First-principles data

Crystal	Symmetry	Case	measured	Theory	Remark	Result
HgGaBr4	P-1, #2	at 6 GPa	-	r2SCAN+D3(BJ)	without LO-TO splitting	highest phonon wavenumber at q = 0 (without LO–TO splitting) 311 cm⁻¹
Cd4S2SeTe	I-4, #82	-	-	r2SCAN meta-GGA	-	CBM effective mass 0.12 m_e
BeCd2Te3	P3m1, #156	-	-	GGA-PBEsol	-	E_f -0.3 eV/atom
TaRhPt2	P4/mmm, #123	-	-	LDA (VWN)	-	density of states within about 0.2 eV of the Fermi energy 0.277 states/eV per atom; average vF 3.467 10⁵ m/s
Sc4ZrN4	I4/m, #87	-	-	HSE06 hybrid DFT	doubtful: it includes the strain energy of another functional's geometry	E_f -1.8 eV/atom
Cu2ZnPbSe4	I-4, #82	-	-	r2SCAN meta-GGA	-	cell volume per atom 24 Å3/atom
wurtzite BP	-	-0.8% uniaxial strain along [11-20]	unstrained BP (F-43m): volume = 11.68 Å³/atom (diffraction)	GFN1-xTB (tight binding)	-	cell volume per atom 12 Å3/atom
SnGeSe4	C2/m, #12	-1.5% biaxial strain in the (100) plane	-	rVV10	-	lowest zone-center optical phonon frequency (negative if imaginary) 54.18 cm⁻¹
LaMnCoP2	I-4m2, #119	-	-	HSE06 hybrid DFT	-	calculated bandgap 0.0 eV
NiPd2Zn	Fm-3m, #225	on the lattice of NiAu2Zn	-	r2SCAN meta-GGA	-	mean NN distance 2.670 Å; mean Pd-site bond distance (CN = 8) 2.670 Å
WV2Ru5	Fmm2, #42	-	-	r2SCAN meta-GGA	-	calculated density 11.87 g/cm³; mean NN distance 2.542 Å; a-axis lattice constant 5.551 Å; cell length b 8.661 Å; unit-cell parameter c 9.212 Å; mean V-site bond distance (CN = 12) 2.705 Å
CaMg2Ga2	I4/mmm, #139	-	-	HSE12s	-	calculated bandgap 0.0 eV
Ca2GeTe2F2	P-4m2	-	-	PBEsol+SOC	doubtful: the cell is unstable against strain in DFT	elastic constant C11 85.19 GPa; elastic constant C12 26.18 GPa; elastic constant C13 36.69 GPa; elastic constant C33 86.44 GPa; elastic constant C44 -38.28 GPa
Sc2GeO5	Cmc2_1, #36	-	-	r2SCAN meta-GGA	doubtful	harmonic mean of the directional hole effective masses 1.772 m_e
LaCoP	I4_1md, #109	+0.8% biaxial strain in the (001) plane	-	BEEF-vdW	-	cell volume per atom 19 Å3/atom
ZrHf2Se4Te2	P3m1, #156	-	-	DFT-LDA	doubtful: it includes the strain energy of another functional's geometry	E_f -1.2 eV/atom
SnZrCl6	R-3, #148	-	-	DFT-LDA	-	Hill-averaged shear modulus GH 12.38 GPa; Young's modulus (Voigt–Reuss–Hill average) 32.18 GPa; elastic constant C11 43.56 GPa; elastic constant C12 16.07 GPa; elastic constant C13 20.23 GPa
Ga3AsBi2	P3m1, #156	on the lattice of Ga3AsSb2	-	optPBE-vdW	-	density of states within about 0.2 eV of the Fermi energy 0.116 states/eV per atom
PbBe4SSe4	I-4m2	-	-	r2SCAN meta-GGA	without LO-TO splitting	highest phonon wavenumber at q = 0 (without LO–TO splitting) 579 cm⁻¹
In2Ga3As3Sb2	R3m, #160	-	-	PET-OMat-S (machine-learned potential)	-	elastic constant C44 23.10 GPa; Poisson's ratio (Hill) 0.272; HV (empirical estimate) 3.729 GPa; polycrystalline P-wave velocity 3.874 km s⁻¹; transverse sound velocity vt of the polycrystalline aggregate 2.169 km s⁻¹; θD from elastic constants 234.8 K
AcAgOSe	P4/nmm	-	-	r2SCAN meta-GGA	without LO-TO splitting	highest phonon wavenumber at q = 0 (without LO–TO splitting) 425 cm⁻¹
In4Ni4BiSb3	P-43m, #215	-	-	HSE06 hybrid DFT	-	cell volume per atom 20 Å3/atom
Ga3NAs2	P3m1, #156	+1.2% biaxial strain in the (10-10) plane	-	GGA-PBEsol	without LO-TO splitting	highest phonon wavenumber at q = 0 (without LO–TO splitting) 555 cm⁻¹
In3GaP3Sb	R3m	-1.5% uniaxial strain along [1-100]	-	PET-OMat-S (machine-learned potential)	without LO-TO splitting	highest phonon wavenumber at q = 0 (without LO–TO splitting) 334 cm⁻¹